Computed values

Task: estimate the PET-MAD-S 1.6 (machine-learned potential) result for HfNbCN (space group R3m) (-1% axial strain in the [0001] direction).
Answer: E_strain 1.189 meV atom⁻¹ and σ (uniaxial, tension positive) -3.310 GPa

Task: estimate the DFT (PBE) result for AuGaOS (space group P3m1) (on the lattice of AgGaOS) (remark: doubtful).
Answer: average Fermi velocity 2.258 10⁵ m/s

Task: estimate the DFT (PBEsol) result for Cd2SSe (space group P3m1) ((0001) plane strained biaxially by -1.5%).
Answer: volume 26 Å³/atom

Q: What does MACE-MPA-0 (machine-learned potential) give for PtAg intermetallic (space group P6_3/mmc)?
A: The volume is 16 Å³/atom.

Task: estimate the DFT (PBEsol) result for GeSiO4 (space group Cmmm) ([001], [100] shear strain component = +1.12%).
Answer: mean nearest-neighbour distance 1.807 angstrom, minimum distance from O to its nearest neighbors 1.798 angstrom and largest O–ligand distance in the first coordination shell 1.926 angstrom

Task: estimate the PBE+U result for the barium nickel chromium oxide BaNi2Cr2O8 (space group P1).
Answer: magnetization M 0.5 μB/atom

Q: What does DFT (PBEsol) give for TiNbMo2 intermetallic (space group Fm-3m)?
A: The total density of states (TDOS) at EF is 1.124 states/eV per atom, the average Fermi velocity is 5.001 10⁵ m/s, the Voigt–Reuss–Hill shear modulus is 47.44 GPa, the Hill-averaged Young's modulus is 132.2 GPa, the C11 is 309.7 GPa and the C12 is 155.9 GPa.

Task: estimate the MACE-MPA-0 (machine-learned potential) result for RuCo2NiSi8 (space group R3m).
Answer: heat of formation -0.4 eV/atom

Q: What does DFT (PBEsol) give for the scandium copper indium oxide ScCu3In2O6 (space group C2/m) (ε_biax = +2.4% in the (001) plane, all other strains zero)?
A: The E_strain is 11.20 meV atom⁻¹ and the mean biaxial stress (tension positive) is 5.636 GPa.

Task: estimate the PBE+D3 result for copper pyroarsenate (Cu2As2O7) (space group C2/m) (remark: not the ground state).
Answer: largest atomic spin magnetic moment 0.729 μ_B

Task: estimate the WC result for alpha-LiAlO2 (space group R-3m) (+0.5% biaxial strain in the (0001) plane) (remark: without LO-TO splitting).
Answer: highest optical phonon frequency at Γ 718 cm⁻¹

Q: What does HSEsol give for NaGeNO (space group Pca2_1) ([001], [010] shear strain component = +3%)?
A: The theoretical minimum direct band gap is 4.408 eV.

Q: What does optB86b-vdW give for a sheet of MoS2?
A: The lowest Γ-point phonon frequency excluding acoustic modes (imaginary reported as negative) is 279.4 cm⁻¹.

Task: estimate the SevenNet-0 (machine-learned potential) result for an ultrathin sheet of tungsten vanadium sulfide WVS4 (remark: without LO-TO splitting).
Answer: highest optical phonon frequency at Γ 394 cm⁻¹

Q: What does LAK give for Sn2SiGeO8 (space group Pmmn)?
A: The theoretical Eg is 2.8 eV.

Task: estimate the PET-MAD-S 1.6 (machine-learned potential) result for the yttrium scandium aluminum nitride YSc2AlN4 (space group C2) ((100) plane strained biaxially by +0.75%).
Answer: E_strain 1.866 meV atom⁻¹ and mean biaxial stress (tension positive) 3.347 GPa

Task: estimate the r2SCAN meta-GGA result for alpha-SnCN2H5I3 (space group Amm2) ([010] axis strained by +3%, remaining dimensions unchanged).
Answer: average electron effective mass 0.20 m₀

Task: estimate the DFT-LDA result for an ultrathin sheet of WMoS2Te2.
Answer: electron affinity χ 4.1 eV

Task: estimate the DFT (PBE) result for LuNi3Al9 intermetallic (space group R32).
Answer: largest atomic spin magnetic moment 0.000 μ_B

Task: estimate the PBE+D3(BJ) result for 1T-PtSe2 (space group P-3m1) (+3% biaxial strain in the (0001) plane, other dimensions held).
Answer: mean nearest-neighbour distance 2.559 angstrom, minimum distance from Se to its nearest neighbors 2.559 angstrom and largest Se–ligand distance in the first coordination shell 2.559 angstrom

Q: What does optB88-vdW give for an ultrathin sheet of antimony trisulfide (Sb2S3) (+1.5% equibiaxial in-plane strain)?
A: The average electron effective mass is 0.22 m₀.

Task: estimate the r2SCAN meta-GGA result for GeSi7C8 (space group P3m1) (-1.5% axial strain in the [0001] direction).
Answer: theoretical minimum direct band gap 3.700 eV

Q: What does DFT (PBEsol) give for scandium oxide (Sc2O3) (space group R-3c) (-2% axial strain in the [0001] direction)?
A: The volume is 11 Å³/atom.
Measurements on unstrained Sc2O3 (Ia-3) find a volume of 11.89 Å³/atom (296 K, diffraction).

Task: estimate the r²SCAN+D3(BJ)-ATM result for α-quartz GeO2 (space group P3121).
Answer: theoretical Eg 4.3 eV
Experiment gives it a band gap of 6.6 eV (hexagonal, quartz type).

Q: What does PET-OMat-S (machine-learned potential) give for the lutetium bismuth titanium oxide LuBiTi2O6 (space group P4/mmm) (P = 4 GPa)?
A: The volume is 12 Å³/atom.

Task: estimate the DFT (PBEsol) result for the palladium niobium selenide Pd3Nb2Se8 (space group Pbam) (-2.4% axial strain in the [100] direction).
Answer: largest Se–ligand distance in the first coordination shell 2.609 angstrom

Task: estimate the DFT (PBE) result for the sodium manganese oxide Na2MnO3 (space group C2/m) (remark: not the ground state).
Answer: mean distance between the manganese site and the 6 closest atoms 1.963 angstrom

Q: What does PBE+D3(BJ) give for the gallium vanadium telluride GaVTe4 (space group P2/m) ([001] axis strained by -1.5%, remaining dimensions unchanged)?
A: The theoretical Eg is 0.0 eV.

Task: estimate the DFT (PBE) result for BaMnGe (space group P4/nmm) (-2.4% biaxial strain in the (001) plane, other dimensions held).
Answer: mean nearest-neighbour distance 2.794 angstrom, minimum distance from Mn to its nearest neighbors 2.537 angstrom and largest Mn–ligand distance in the first coordination shell 2.537 angstrom

Q: What does rVV10 give for Ga2NBr (space group P3m1)?
A: The lowest Γ-point phonon frequency excluding acoustic modes (imaginary reported as negative) is -26.27 cm⁻¹.

Q: What does vdW-DF2 give for ZrTiN2 (space group P4/mmm) (+0.75% biaxial strain in the (100) plane)?
A: The N(E) within ~0.2 eV of EF is 0.436 states/eV per atom and the average Fermi velocity is 6.908 10⁵ m/s.

Q: What does DFT (PBE) give for Sn2ScIn (space group Fm-3m)?
A: The theoretical Eg is 0.0 eV.